Simulation summary

| Formula | Space group | System | Functional | Magnetic moment per atom [μB/atom] | measured |
|---|---|---|---|---|---|
| FeNiB | Fmmm | - | SCAN | 0.81 | - |
| vanadium(II) chloride (VCl2) | C2/m, #12 | -3% biaxial strain in the (001) plane | r2SCAN+rVV10 | 0.00 | - |
| TlMnBO3 | P63/mmc | - | PBE+U | 0.00 | - |
| MnCdTe2 | Pmmm, #47 | +1.2% shear strain between [010] and [100] | revTPSS | 0.00 | - |
| MnRu | Pm-3m, #221 | - | DFT-PBE | 1.54 | - |
| Fe3NiCr8O16 | P1 | - | PBE+U | 0.36 | - |
| MoV2TaO6 | R3, #146 | - | DFT-PBEsol | 0.32 | - |
| AlCoRu | Cmcm, #63 | +2% biaxial strain in the (001) plane | DFT-PBEsol | 0.67 | - |
| MnAg2K3F9 | P4/mmm, #123 | - | PBE+U | 0.31 | - |
| MnBO3 | R-3c, #167 | - | DFT-r2SCAN | 0.80 | - |
| μ-Nb6Co7 | R-3m | +3% biaxial strain in the (0001) plane | DFT-PBEsol | 0.13 | - |
| PdNi3 | Fm-3m, #225 | at 7.5 GPa | DFT-PBEsol | 0.45 | Ni0.75Pd0.25 (alloy, Fm-3m) at ambient pressure: saturation moment per atom = 0.59 μB |